When Ga3In4As4Sb3 in R3m ((0001) plane strained biaxially by +1%) is calculated with HSE06, the calculated E_gap is 0.34 eV.
We ran PET-OMat-S (machine-learned potential) on Ti10Si6C in P-31m and found that its B0 is 149 GPa.
We ran PBEsol on AlNbO4 in P21212 and found that its harmonic average of the effective mass of holes over crystal directions is 1.514 mₑ, its G_VRH is 104.3 GPa, its Young's modulus E in the Hill approximation is 268.8 GPa, its Poisson's ratio νH in the Hill approximation is 0.289 and its polycrystalline longitudinal sound velocity is 8.366 km s⁻¹.
In the lab, unstrained CaZrO3 (Pnma) shows a volume of 12.87 Å³/atom (diffraction). When orthorhombic CaZrO3 in Pnma (+2.4% biaxial strain in the (010) plane) is calculated with HSE06, the V/N is 13.3 Å³ per atom.
We ran PBEsol on intermetallic Fr3RbAg4 in Pmmm and found that its θD^el is 95.52 K.
We ran rVV10 on C4HN5 in P2_1/c (+1% [100] uniaxial strain) and found that its harmonic average of the effective mass of holes over crystal directions is 5.606 mₑ.
Measurements on unstrained MoC (phase not stated) find a Debye temperature of 620 K. We ran HSE06 on molybdenum monocarbide in P6_3/mmc (lattice fixed to that of MoN) and found that its θD^el is 801.8 K.
We ran r2SCAN on cadmium aluminate in P2_1/m ((001) plane strained biaxially by +2%) and found that its maximum first-shell Cd–neighbour separation r_max is 2.711 Å.